Stillinger-Weber (force field) predicts that CdZnSe2 (R3m) (+4.5% biaxial strain in the (0001) plane, other dimensions held) has a softest optical mode frequency at q = 0 (negative if unstable) of 73.20 1/cm.
DFT-PBE gives K2SnSe3 (P-1, triclinic) a CBM effective mass of 0.36 mₑ.
MS2 gives LaH2F (P6/mmm) (-1% uniaxial strain along [11-20]) a strain energy of 0.657 meV atom⁻¹ and a uniaxial stress (tension positive) of -1.024 GPa.
DFT (r2SCAN) gives ordered Ge0.5Si2.5N4 (Pm, monoclinic) (+2% biaxial strain in the (001) plane) a ⟨σ∥⟩ (tension positive) of 9.171 GPa.
PET-OMat-S (machine-learned potential) gives Ni (P63/mmc, hexagonal) (remark: without LO-TO splitting) a highest-frequency Γ mode without LO–TO splitting of 298 1/cm.
DFT-PBE gives MgAl (P-6m2, hexagonal) an E_form of 0.04 eV per atom.
DFT (LDA) predicts that TiWO5 (Pmn21, orthorhombic) (on the lattice of HfWO5) has a computed E_gap of 0.63 eV.
PBE0@PBE gives Ge2Y2Te5 (P-3m1) (-1.5% uniaxial strain along [1-100], other dimensions held) a computed E_gap of 1.83 eV.
AM05 gives W2MoS9 (P-3m1, trigonal) a N(E) within ~0.4 eV of EF of 0.650 states/eV per atom.
DFT-PBEsol predicts that MgCdAlGa3O8 (R3m, rhombohedral) has an atomic volume of 10.8 Å^3/atom.
DFT-PBEsol predicts that a sheet of W2MoS4Se2 (+1% biaxial strain in its plane) has a CBM effective mass of 0.38 mₑ.
PBE+D3(BJ) predicts that InGa5S6 (Cm, monoclinic) has an atomic volume of 22.2 Å^3/atom.
rev-vdW-DF2 predicts that B6N5As (R32, rhombohedral) has an atomic volume of 10.2 Å^3/atom.
DFT-PBEsol predicts that LiAl (Fd-3m, cubic) (on the lattice of LiGa) (remark: doubtful) has an average nearest-neighbour interatomic distance of 2.664 Å and an average distance from the Al site to its 8 nearest neighbors of 2.664 Å.
PET-OMat-S (machine-learned potential) predicts that MnFeNi6 (P4/mmm) (+1.5% biaxial strain in the (100) plane) has a strain energy of 3.349 meV atom⁻¹ and a ⟨σ∥⟩ (tension positive) of 3.106 GPa.
DFT (r2SCAN) predicts that Al6PAs2Sb3 (P3m1, trigonal) (+2.25% biaxial strain in the (0001) plane) has an atomic volume of 26.6 Å^3/atom.
DFT-PBEsol predicts that HfPtSi2 (Pmn21, orthorhombic) has a N(E) within ~0.2 eV of EF of 0.289 states/eV per atom.
DFT-PBE gives ordered Sc0.5Al0.5N (C2/m, monoclinic) (-1.6% biaxial strain in the (010) plane) a harmonic mean of the directional hole effective masses of 0.421 mₑ, a strain energy of 8.757 meV atom⁻¹ and a ⟨σ∥⟩ (tension positive) of -8.519 GPa.
Measurements on unstrained GaAs (F-43m) find a highest zone-centre phonon of 268.2 cm⁻¹ (far-infrared ellipsometry). optB88-vdW gives GaAs (+1.5% biaxial strain in the (001) plane) (remark: without LO-TO splitting) a highest-frequency Γ mode without LO–TO splitting of 248 1/cm.
rev-vdW-DF2 predicts that W2Mo2SeTe7 (Pm, monoclinic) (-2% biaxial strain in the (001) plane) has a N(E) within ~0.4 eV of EF of 0.282 states/eV per atom.
PET-OMat-S (machine-learned potential) predicts that CsCl-type AuLi has a c11 of 29.85 GPa, a c12 of 64.40 GPa and a c44 of 37.38 GPa.
Experimentally, SiC (P3m1) has a volume of 10.35 Å³/atom (diffraction). DFT (r2SCAN) predicts that 14H-SiC (P3m1, trigonal) has an atomic volume of 10.3 Å^3/atom.
DFT-PBEsol predicts that TaSbSe5 (Pm, monoclinic) (remark: doubtful: it includes the strain energy of another functional's geometry) has an E_form of -0.18 eV per atom.
DFT-PBEsol predicts that SrBaRu2O6 (P4/mmm, tetragonal) (-1% biaxial strain in the (001) plane) (remark: doubtful) has a strain energy of 3.463 meV atom⁻¹.
Experiment gives unstrained ZnSe (F-43m) a band gap of 2.82 eV. HSE06@PBE gives ZnSe (P63mc, hexagonal) (on the lattice of ZnS) a computed minimum direct band gap of 3.195 eV.
DFT-PBE gives Pt2HgTe3 (P-3m1, trigonal) (remark: doubtful: it includes the strain energy of another functional's geometry) an E_form of -0.36 eV per atom.
As measured, SiO2 (P3121) at ambient pressure has a volume of 12.56 Å³/atom (diffraction). PET-MAD-S 1.6 (machine-learned potential) predicts that alpha-quartz SiO2 (P3121) (at 10 GPa) has an atomic volume of 10.6 Å^3/atom.
SevenNet-0 (machine-learned potential) gives GaAlP2 (P-4m2) (+0.8% uniaxial strain along [100]) an atomic volume of 20.9 Å^3/atom.
GFN1-xTB (tight binding) predicts that WS3 (Pm-3m, cubic) (at 3 GPa) has a N(E) within ~0.4 eV of EF of 0.408 states/eV per atom and an enthalpy relative to the P4/nmm phase of 9.42 meV atom⁻¹.
DFT-PBE predicts that HfZr3N4 (P4/mmm) (+2.4% biaxial strain in the (001) plane) has a DOS at the Fermi level of 0.327 states/eV per atom and a ⟨σ∥⟩ (tension positive) of 11.91 GPa.
DFT-PBEsol gives TiNiSi4 (Amm2, orthorhombic) (at 4 GPa) a N(E) within ~0.2 eV of EF of 0.557 states/eV per atom.
HSEsol gives In2GaAlSb4 (Fmm2, orthorhombic) (remark: doubtful: it includes the strain energy of another functional's geometry) a relative energy E_rel (reference: Pm ordering) of -0.748 meV atom⁻¹.